First-principles data

Within DFT (PBEsol), monoclinic zirconium titanate (Cm) (uniaxially strained by -0.8% along [010]) is found to have a volume of 13.3 Å³/atom.

Within PET-OMat-S (machine-learned potential), cubic NbNi$_4$Sn (F$\bar{4}$3m) is found to have a bulk modulus of 178 GPa.

SiO2 (Fddd) (+0.5% uniaxial strain along [100]) was studied in SevenNet-l3i5 (machine-learned potential), where its volume equals 14.1 Å³/atom. When unstrained SiO2 (P3221) is measured, the volume is 12.56 Å³/atom (diffraction).

monoclinic Mg$_2$HgIn$_2$Sn (Pm) was studied in DFT-LDA, where its energy of formation equals -0.15 eV/atom.

monoclinic K$_4$AgAuSbAs (Cm) (-0.75% isotropic strain within the (001) plane) was studied in DFT (PBEsol), where its hole mass (harmonic mean over directions) equals 1.361 m_e, its energy relative to the unstrained cell equals 0.467 meV/atom and its mean in-plane stress, positive in tension equals -0.312 GPa.

Within DFT (PBE), orthorhombic VNbO$_4$ (Pmma) is found to have a calculated band gap of 0.00 eV.

Within PET-OMat-S+D3(BJ) (machine-learned potential), orthorhombic In$_3$BN$_4$ (Cmc2$_1$) is found to have a lowest optical phonon at the zone centre (negative if imaginary) of 74.10 cm⁻¹.

orthorhombic HfZrTi$_2$Se$_8$ (C222) (-2.25% isotropic strain within the (010) plane) was studied in GFN1-xTB (tight binding), where its volume equals 24.4 Å³/atom.

Within optB88-vdW, rhombohedral cadmium (R$\bar{3}$m) is found to have a volume of 22.3 Å³/atom. As measured, Cd (P63/mmc) has a volume of 21.59 Å³/atom (diffraction).

Within PET-OMAD-S (machine-learned potential), orthorhombic In$_2$Ga$_2$SeTe$_3$ (Fmm2) (-1.2% isotropic strain within the (001) plane) (remark: without LO-TO splitting) is found to have a top optical phonon of 237 cm-1.

Within DFT-LDA, cubic diruthenium phosphide (Fm$\bar{3}$m) is found to have an energy of formation of -0.32 eV/atom.

monoclinic AgCuO$_2$ (C2/m) (-2% isotropic strain within the (001) plane) was studied in DFT (PBE) (remark: doubtful), where its mean in-plane stress, positive in tension equals -2.493 GPa.

AgAlO2 (R3m) (at 4.5 GPa) was studied in DFT (PBE), where its change in volume equals -2.817 %.

SiSnGe2O8 (P2/m) was studied in SevenNet-0 (machine-learned potential), where its volume equals 10.0 Å³/atom.

A 2D sheet of tin dioxide (uniaxially strained in-plane by +2%, normal to a shortest lattice vector) was studied in DFT (PBEsol), where its energy relative to the unstrained cell equals 4.290 meV/atom and its uniaxial stress, positive in tension equals 2.401 N/m.

cubic cuprous oxide (Pn$\bar{3}$m) was studied in AM05 (remark: without LO-TO splitting), where its top optical phonon equals 649 cm-1. Experimentally, it has a highest zone-centre phonon of 605 cm⁻¹ (cuprite, single crystal, infrared reflectance with Kramers-Kronig transformation).

Ge3Sb4 (I-43d) was studied in SevenNet-l3i5 (machine-learned potential), where its shear modulus (Hill average) equals 4.78 GPa, its Young's modulus (Hill average) equals 12.16 GPa, its elastic constant C11 equals 12.78 GPa, its elastic constant C12 equals 7.04 GPa, its elastic constant C44 equals 6.71 GPa and its Poisson's ratio (Hill average) equals 0.274.

rhombohedral BaSr$_3$F$_8$ (R$\bar{3}$m) was studied in WC (remark: doubtful: it includes the strain energy of another functional's geometry), where its energy of formation equals -4.08 eV/atom.

CsCl-type ZrOs was studied in SCAN, where its calculated band gap equals 0.00 eV. Experimentally, ZrOs (Pm-3m) has a band gap of 0 eV (a metal, no gap).

Within vdW-DF2, B3 aluminum phosphide (+3% isotropic strain within the (111) plane) is found to have an energy relative to the unstrained cell of 20.11 meV/atom and a mean in-plane stress, positive in tension of 4.644 GPa.

monoclinic SnPbGeSi$_3$N$_8$ (Pm) (-1% isotropic strain within the (001) plane) was studied in DFT (PBE), where its lattice constant a equals 7.905 Å, its lattice constant b equals 3.098 Å, its lattice constant c equals 8.142 Å, its density equals 5.540 g/cm³, its mean distance to the nearest neighbour equals 1.809 Å and its shortest distance from Pb to its first shell of neighbours equals 2.078 Å.

Within PET-OMAD-S+D3(BJ) (machine-learned potential), monoclinic Co$_2$GeSi (P2$_1$) (+1% isotropic strain within the (001) plane) is found to have an energy relative to the unstrained cell of 2.550 meV/atom and a mean in-plane stress, positive in tension of 3.709 GPa.

Within PBE+D3(BJ), monoclinic SnGeS$_4$ (P2/m) is found to have a shortest distance from Sn to its first shell of neighbours of 2.555 Å and a longest distance from Sn to its first shell of neighbours of 2.557 Å.

Within DFT-LDA, orthorhombic lead titanate (Amm2) is found to have a volume of 11.9 Å³/atom. Experiment gives PbTiO3 (P4mm) a volume of 12.67 Å³/atom (158 K, diffraction).

Within HSE06@PBE, InGa2Al3N6 (P31m) is found to have a calculated smallest direct gap of 3.418 eV.

Within GW (G₀W₀@LDA), tetragonal perovskite barium titanate is found to have a calculated smallest direct gap of 3.938 eV. Experiment gives BaTiO3 (P4mm) a smallest direct gap of 3.05 eV (tetragonal, single crystal, 298 K, from k^2 extrapolation, optical absorption edge).

Within rev-vdW-DF2, rhombohedral SnHg$_4$SeTe$_4$ (R3m) is found to have a volume of 28.0 Å³/atom.

hexagonal Y$_2$SSe$_2$ (P$\bar{6}$m2) (+2% biaxial strain parallel to (0001), zero out-of-plane strain) was studied in SCAN, where its calculated band gap equals 1.24 eV.

hexagonal LaYRh$_6$Sn$_4$ (P6/mmm) was studied in vdW-DF2, where its volume equals 22.3 Å³/atom.

Within GFN1-xTB (tight binding), Ni4GeSi3 (Pm) (remark: doubtful: it relaxed to a cell whose proportions differ from the given one's by over 8%) is found to have a shear modulus (Hill average) of 23.99 GPa and a Young's modulus (Hill average) of 66.10 GPa.

Within r2SCAN meta-GGA, cubic hafnium (Im$\bar{3}$m) is found to have a density of states within about 0.2 eV of the Fermi level of 1.870 states/eV per atom.

Within SevenNet-l3i5 (machine-learned potential), Na2MnCl4 (Pbam) (+1.5% uniaxial strain along [001]) is found to have a volume of 23.3 Å³/atom. When unstrained Na2MnCl4 (Pbam) is measured, the volume is 22.66 Å³/atom (diffraction).